Computed values

When hexagonal YGaO3 in P63cm is calculated with r2SCAN, the shear modulus is 80 GPa and the Young's modulus is 208 GPa.
When half-Heusler TiNiSn is calculated with r2SCAN, the shear modulus is 77 GPa and the Young's modulus is 194 GPa. Experiment gives it a shear modulus of 67.5 GPa (half-Heusler, isotropic polycrystal, printed as c44, RUS) and a Young's modulus of 171.6 GPa.
When LuTa₂N₂ in R3̄m is calculated with r2SCAN, the shear modulus is 128 GPa and the Young's modulus is 330 GPa.
When La₂Si₂As₂P₃H in P2₁ is calculated with PBEsol, the shear modulus is 40 GPa and the Young's modulus is 100 GPa.
We ran r2SCAN on CaLaSiI₃ in P3̄m1 and found that its shear modulus is 6 GPa and its Young's modulus is 17 GPa.
We ran r2SCAN on wolframite-type ScNbO4 in P2/c and found that its shear modulus is 69 GPa and its Young's modulus is 184 GPa.
We ran r2SCAN on BeTi₂O₅ in Cmcm and found that its shear modulus is 52 GPa and its Young's modulus is 139 GPa.
When Ba₄SrSn₅O₁₅ in P4/mmm is calculated with r2SCAN, the shear modulus is 102 GPa and the Young's modulus is 253 GPa.
When YWB₄ in Pbam is calculated with r2SCAN, the shear modulus is 204 GPa and the Young's modulus is 472 GPa.
We ran LDA on Pd3Bi2 in P-6m2 and found that its shear modulus is 12 GPa and its Young's modulus is 36 GPa.
When Y₂GaAl₅ in Amm2 is calculated with r2SCAN, the shear modulus is 44 GPa and the Young's modulus is 111 GPa.
We ran r2SCAN+rVV10 on In₇Se₂S₇ in P3m1 and found that its shear modulus is 17 GPa and its Young's modulus is 45 GPa.
When PbAs₂O₆ in P6₃/mcm is calculated with r2SCAN, the shear modulus is 57 GPa and the Young's modulus is 148 GPa.
We ran r2SCAN+rVV10 on Cd₆InSb₄I₃ in R3 and found that its shear modulus is 10 GPa and its Young's modulus is 28 GPa.
We ran r2SCAN on Sc₈ZrN₆ in R3̄ and found that its shear modulus is 78 GPa and its Young's modulus is 197 GPa.
When Nb₂MoTc₂ in P4mm is calculated with r2SCAN, the shear modulus is 122 GPa and the Young's modulus is 315 GPa.
We ran r2SCAN on B2 PdCu in Pm-3m and found that its shear modulus is 50 GPa and its Young's modulus is 137 GPa.
We ran r2SCAN on TlInF₆ in P1 and found that its shear modulus is 29 GPa and its Young's modulus is 71 GPa.
When TaV₄C₅ in I4/m is calculated with r2SCAN, the shear modulus is 211 GPa and the Young's modulus is 517 GPa.
When Ca₂CrVO₆ in P2₁/c is calculated with r2SCAN+U, the shear modulus is 107 GPa and the Young's modulus is 272 GPa.
We ran r2SCAN on Co₄Be₃Si in Im3̄m and found that its shear modulus is 160 GPa and its Young's modulus is 391 GPa.
We ran r2SCAN on MgSi₁₆O₃₂ in P2/m and found that its shear modulus is 21 GPa and its Young's modulus is 47 GPa.
When ScTiNi2 in Fm-3m is calculated with r2SCAN, the shear modulus is 28 GPa and the Young's modulus is 79 GPa.
We ran r2SCAN on Cs₃Bi₂V₃O₁₂ in Cc and found that its shear modulus is 22 GPa and its Young's modulus is 55 GPa.
We ran r2SCAN on BePt4S5 in I-4m2 and found that its shear modulus is 40 GPa and its Young's modulus is 108 GPa.
We ran r2SCAN+U on MnTiGeO₅ in P1̄ and found that its shear modulus is 60 GPa and its Young's modulus is 157 GPa.
We ran r2SCAN on TlRh5S8 in P-1 and found that its shear modulus is 34 GPa and its Young's modulus is 88 GPa.
We ran r2SCAN+U on monoclinic CuNb₂O₆ and found that its shear modulus is 59 GPa and its Young's modulus is 152 GPa.
When Zn₂PdPt₂O₈ in C2/m is calculated with r2SCAN, the shear modulus is 51 GPa and the Young's modulus is 136 GPa.
When TaPt₂ in Cmcm is calculated with r2SCAN, the shear modulus is 85 GPa and the Young's modulus is 231 GPa.
We ran r2SCAN+U on RbCoMnO₄ in P2₁/m and found that its shear modulus is 43 GPa and its Young's modulus is 112 GPa.
When Mo₃C₂ in Pmn2₁ is calculated with r2SCAN, the shear modulus is 164 GPa and the Young's modulus is 418 GPa.